Calculated properties

KNaNb2O6 (Pm, no. 6), -2.25% biaxial strain in the (001) plane
functional: DD-PBE0
computed band gap: 3.72 eV

NbRuPdCu (Pmmm), on the lattice of NbRuNiCu
functional: PBEsol+DMFT
computed band gap: 0.00 eV

HfGe (P63/mmc, no. 194)
functional: TM
computed band gap: 0.00 eV
experiment: HfGe (Pnma): band gap = 0 eV (metallic, no gap)

YNi3ZnAl (P2/m, no. 10), on the lattice of CaNi3ZnAl
functional: hybrid DFT (HSE06)
computed band gap: 0.00 eV

MgGeS2 (P63mc, no. 186)
functional: r2SCAN+rVV10
computed band gap: 1.57 eV

V2Te (P4/nmm), on the lattice of Ta2Te
functional: PBEsol+DMFT
computed band gap: 0.00 eV

TiAg2Al3 (Pm, no. 6)
functional: r2SCAN+SOC
computed band gap: 0.00 eV

Li2SnO3 (Cmmm, no. 65)
functional: SCAN0
computed band gap: 5.23 eV

La3Cd (Pm-3m, no. 221)
functional: DFT (r2SCAN)
computed band gap: 0.00 eV

BaMgB2O5 (C2, no. 5)
functional: sX-LDA
computed band gap: 5.80 eV

TiSiC2 (P63mc, no. 186)
functional: vdW-DF-cx
computed band gap: 0.98 eV

V10InGa (C2/m, no. 12), +2% biaxial strain in the (100) plane
functional: DFT-PBEsol
computed band gap: 0.00 eV